Computed values

According to DFT-PBEsol, C15 V$_2$Ta [Fd$\bar{3}$m] ((001) biaxial strain, ε$_∥$ = +3%, ε$_⊥$ = 0) has a density of states within about 0.2 eV of the Fermi energy of 1.366 states/eV per atom, a polarization-averaged intraband plasma energy of 3.291 eV, an intraband plasma frequency ω$_p$ (E ∥ ab) of 3.171 eV, a Drude plasma energy ħω_p along the c axis of 3.519 eV, a directionally averaged resistivity–mean free path product of 8.794 10⁻¹⁶ Ω m² and a resistivity–mean free path product in the basal plane of 9.428 10⁻¹⁶ Ω m².

According to DFT-PBEsol, cubic antiperovskite AlLa$_3$N has a density of states within about 0.2 eV of the Fermi energy of 0.528 states/eV per atom, an isotropic shear modulus μ (Hill approximation) of 45.08 GPa, an E$_{Hill}$ of 111.8 GPa, a C$_{11}$ of 145.8 GPa, a C$_{12}$ of 34.32 GPa and a C$_{44}$ of 39.10 GPa.

According to DFT-PBE, Nb [Im$\bar{3}$m] ((001)-plane biaxial strain: -1.5%) has a density of states within about 0.2 eV of the Fermi energy of 1.471 states/eV per atom, an average band velocity magnitude at E$_F$ of 5.707 10⁵ m/s, a polarization-averaged intraband plasma energy of 9.485 eV, an intraband plasma frequency ω$_p$ (E ∥ ab) of 9.565 eV, a Drude plasma energy ħω_p along the c axis of 9.321 eV and a directionally averaged resistivity–mean free path product of 3.790 10⁻¹⁶ Ω m². Experiment gives unstrained Nb (Im-3m) a plasma energy of 7.91 eV (from infrared Drude fit, optical), a plasma energy of 7.21 eV (from infrared Drude fit, optical) and a product of resistivity and mean free path of 3.72 10⁻¹⁶ Ω m² (the material constant of Mayadas et al.).

At the WC level, fluorite-type Al$_2$Pt [Fm$\bar{3}$m] ((110)-plane biaxial strain: +0.8%) shows a density of states within about 0.2 eV of the Fermi energy of 0.393 states/eV per atom and an average band velocity magnitude at E$_F$ of 9.863 10⁵ m/s.

According to DFT-PBEsol, V$_2$TaN$_3$ [P$\bar{6}$m2] (remark: doubtful) has a density of states within about 0.2 eV of the Fermi energy of 0.122 states/eV per atom.

At the DFT-PBE level, Nb$_2$C [P$\bar{3}$m1] shows a density of states within about 0.2 eV of the Fermi energy of 0.465 states/eV per atom.

At the SCAN level, CuIn$_2$ [P$\bar{3}$m1] shows a density of states within about 0.2 eV of the Fermi energy of 0.335 states/eV per atom.

According to DFT-PBE, AgMo [P4/nmm] has a density of states within about 0.2 eV of the Fermi energy of 0.844 states/eV per atom and an average band velocity magnitude at E$_F$ of 3.749 10⁵ m/s.